[r2SCAN meta-GGA] K2Na2LiReO6 (C2/m): calculated band gap E_g = 2.54 eV
[r2SCAN meta-GGA] Zr3Fe7Co2 (R-3m): calculated band gap E_g = 0.00 eV
[r2SCAN+rVV10] monoclinic CaLuCuTe3 (P21/m, No. 11): calculated band gap E_g = 0.66 eV
[HSE06 hybrid DFT] monoclinic erbium triiodide (C2/m, No. 12) (remark: 4f levels left out): calculated band gap E_g = 3.60 eV
[HSE06 hybrid DFT] orthorhombic CuGeO3 (Pmma): calculated band gap E_g = 3.95 eV [lab value: band gap = 3.5 eV (orthorhombic chain germanate, optical absorption)]
[HSE06 hybrid DFT] double perovskite Sm2MgIrO6 (remark: 4f levels left out): calculated band gap E_g = 1.52 eV
[r2SCAN+rVV10] rhombohedral Rb6CaCl8 (R-3, No. 148): calculated band gap E_g = 5.39 eV
[r2SCAN meta-GGA] monoclinic Cu3Ti2Ta2O12 (C2/m, No. 12): calculated band gap E_g = 1.23 eV
[HSE06 hybrid DFT] triclinic Fe6OF11 (P1, No. 1): calculated band gap E_g = 1.82 eV
[HSE06 hybrid DFT] ThTe2Cl2 (C2/m): calculated band gap E_g = 0.00 eV
[r2SCAN meta-GGA] tetragonal Sr2MgPt4Zn3 (P-4m2, No. 115): calculated band gap E_g = 0.00 eV
[HSE06 hybrid DFT] RbAgInBr6 (C2): calculated band gap E_g = 1.16 eV
[HSE06 hybrid DFT] tetragonal La2Be2GeO7 (P-421m, No. 113): calculated band gap E_g = 5.95 eV
[HSE06 hybrid DFT] rhombohedral MnSbS2 (R-3m, No. 166): calculated band gap E_g = 0.00 eV
[r2SCAN+rVV10] tetragonal SrIn2Bi (P4/mmm, No. 123): calculated band gap E_g = 0.00 eV
[HSE06 hybrid DFT] C9H18O5 (P21): calculated band gap E_g = 6.81 eV
[HSE06 hybrid DFT] monoclinic Ba5CmO6 (C2/m, No. 12): calculated band gap E_g = 0.00 eV
[r2SCAN+rVV10] monoclinic La3PSe2 (C2/m, No. 12): calculated band gap E_g = 0.00 eV
[HSE06 hybrid DFT] orthorhombic Ru2GeAs (Pmc21, No. 26): calculated band gap E_g = 0.00 eV
[r2SCAN+rVV10] PuHI2 (R3m): calculated band gap E_g = 0.67 eV
[HSE06 hybrid DFT] monoclinic CoSF (P2/m, No. 10): calculated band gap E_g = 2.26 eV
[HSE06 hybrid DFT] orthorhombic Ca3Ti2O7 (Pbcn, No. 60): calculated band gap E_g = 4.14 eV [lab value: Ca3Ti2O7 (Cmc21): band gap = 3.94 eV (single crystal, 300 K, optical absorption)]
[HSE06 hybrid DFT] tetragonal Sr2Ag2TeSeF2 (P4mm, No. 99): calculated band gap E_g = 1.93 eV
[r2SCAN meta-GGA] tetragonal Fr2ScF5 (P4/mmm, No. 123): calculated band gap E_g = 6.72 eV
[HSE06 hybrid DFT] monoclinic LiGeVTe3 (P21/m, No. 11): calculated band gap E_g = 0.51 eV
[r2SCAN+rVV10] tetragonal Ba4Np3S10 (I4/mmm, No. 139): calculated band gap E_g = 1.22 eV
[HSE06 hybrid DFT] 2H-vanadium(IV) sulfide (P63/mmc, No. 194): calculated band gap E_g = 0.71 eV
[HSE06 hybrid DFT] monoclinic Tl2VBr6 (C2/m, No. 12): calculated band gap E_g = 1.38 eV
[HSE06 hybrid DFT] monoclinic KGdP2O7 (C2, No. 5): calculated band gap E_g = 7.23 eV
[r2SCAN+rVV10] hexagonal CsAgTe (P-6m2, No. 187): calculated band gap E_g = 0.89 eV
[HSE06 hybrid DFT] monoclinic SbP2O7 (P21, No. 4): calculated band gap E_g = 1.18 eV
[HSE06 hybrid DFT] hexagonal Ca2La3Si3O13 (P63/m, No. 176): calculated band gap E_g = 1.44 eV